Computed values

We ran PBE on alpha-NaS(10-10) surface (11.0 Å film) and found that its E_vac − E_CBM is 3.45 eV.
When a neutral missing Ti atom (v_Ti) in Si4 Ta1 Ti1 (Amm2) (30-atom cell, from the pure elements) is calculated with r2SCAN, the E_form is 2.03 eV.
When Sr3Hg2 (P4/mbm) is calculated with PBE (remark: doubtful), the mean density of states in a window of roughly ±0.2 eV centred on E_F is 0.930 states/eV per atom.
When Hf on the Sc site (Hf_Sc) (site 1 of 3) in Al1 N6 Sc5 (C2/m) (1 in 15) is calculated with PET-OMat-S (machine-learned potential), the substitution energy is -0.37 eV.
When Co on the Cu site (Co_Cu) in Cu1 Na1 Se1 (P4/nmm) (1 in 8) is calculated with PBEsol, the theoretical electronic gap between occupied and empty levels is 0.000 eV.
When C2 F1 Sc3(11-20) surface (P-3m1) (5.0 Å film) is calculated with vdW-DF2, the valence band maximum below the vacuum level is 3.08 eV.
When Ag1 Bi1 Cs2 (Cmcm) is calculated with PBEsol, the theoretical electronic band gap is 0.86 eV.
When PtNiCuAl3 (R3m) is calculated with optB86b-vdW, the mean density of states in a window of roughly ±0.4 eV centred on E_F is 0.506 states/eV per atom.
When Ag1 Ce1 Cu1 Ge2 (I-4m2) is calculated with PBE (remark: doubtful), the mean density of states in a window of roughly ±0.2 eV centred on E_F is 1.294 states/eV per atom.
We ran LDA on Cd3 Hg1 Te4(010) surface (Cm) (4.6 Å film) and found that its valence band maximum below the vacuum level is 5.58 eV.
We ran PBE on Al1 Li1 Si2 Y1(100) surface (Imm2) (4.0 Å film) and found that its surface energy is 0.97 J m⁻².
We ran PBEsol on Al1 As1 Ga2 Sb2(11-20) surface (P3m1) (4.2 Å film) and found that its E_vac − E_CBM is 3.76 eV.
When Hg4 Se1 Te4 Zn1 (R3m) is calculated with Stillinger-Weber (force field), the bulk modulus B is 46 GPa.
When Si1 Sr2(010) surface (Pnma) (10.2 Å film) is calculated with HSE06@PBE, the theoretical electronic band gap is 0.50 eV.
We ran PBEsol on Hf3 Ti1 (Imm2) and found that its mean bond length at the Ti site for 12-fold coordination is 3.061 angstrom.
We ran LDA on Ge1 Se1 Sn1 Te1 (Pmc2_1) and found that its theoretical electronic band gap is 0.47 eV.
When Hf1 Ti3(100) surface (Imm2) (6.0 Å film) is calculated with PBE (remark: doubtful: it includes the strain energy of another functional's geometry), the surface energy is 1.98 J m⁻².
When Cd1 Ge1 O4 Zn1 (Pmma) is calculated with LDA (remark: doubtful), the hole effective mass (harmonic mean over directions) is 2.678 mₑ.
We ran PBE on Sr2SnSbP2 (P4mm) (remark: doubtful) and found that its mean density of states in a window of roughly ±0.4 eV centred on E_F is 0.272 states/eV per atom.
We ran r2SCAN on As1 Eu1 I1 Sr1 (R3m) and found that its maximum site-projected spin moment is 6.555 μB.
When Cd1 Hg1 Te2(11-20) surface (R3m) (9.2 Å film) is calculated with PBE, the E_vac − E_CBM is 4.06 eV.
When B1 LiCl is calculated with MACE-MPA-0+D3(BJ) (machine-learned potential), the volume per atom is 16.5 Å³/atom. As measured, LiCl (Fm-3m) has a volume of 17.00 Å³/atom (diffraction).
When Bi1 Na1 O6 Ti1 Zr1 (Cm) is calculated with GW (G0W0@PBE), the theoretical electronic band gap is 4.63 eV.
We ran PBE on Co1 Fe1 Ni1 (I4mm) and found that its cell length a is 2.490 angstrom, its c-axis lattice parameter is 10.83 angstrom, its ρ is 8.580 g/cm^3, its mean nearest-neighbour distance is 2.487 angstrom and its closest atom–atom distance is 2.485 angstrom.
When As on the S site (As_S) (next to 3 Ti) in S4 Sn1 Ti1 (P-3m1) (25% As) is calculated with PBE+D3(BJ), the cell length a is 3.546 angstrom, the c-axis lattice parameter is 11.03 angstrom, the ⟨d⟩ from the doped site to its 3 NNs is 2.642 angstrom and the change in cell volume per atom is -1.793 %.
When polar orthorhombic ZrO2(100) surface (8.0 Å film) is calculated with PBE, the valence band maximum below the vacuum level is 7.13 eV.
When Al1 N4 Sc3 (P-43m) is calculated with PET-OMat-S (machine-learned potential), the ΔE_mix vs. F-43m AlN and F-43m ScN is 70.04 meV/atom.
We ran PBEsol on NbTiS4 (Pmn21) and found that its mean density of states in a window of roughly ±0.4 eV centred on E_F is 0.445 states/eV per atom.
When hexagonal MoP(11-20) surface (8.0 Å film) is calculated with PBEsol, the mean density of states in a window of roughly ±0.2 eV centred on E_F is 0.881 states/eV per atom.
When Al on the Zn site (Al_Zn) in Te1 Zn1 (1 in 16) is calculated with PBE, the cell length a is 6.211 angstrom, the ⟨d⟩ from the doped site to its 4 NNs is 2.689 angstrom and the change in cell volume per atom is 1.444 %.
We ran PBEsol on tetragonal HfO2(100) surface (3.6 Å film) and found that its E_vac − E_CBM is 2.34 eV. When HfO2 (phase not stated) is measured, the electron affinity is 2.7 eV.
We ran PBEsol on a neutral missing O atom (v_O) (site 4 of 8) in Ba4 Fe1 Ni1 O8 (Pc) (28-atom cell, from the pure elements) (remark: doubtful: it includes the strain energy of another functional's geometry) and found that its E_form is 1.77 eV.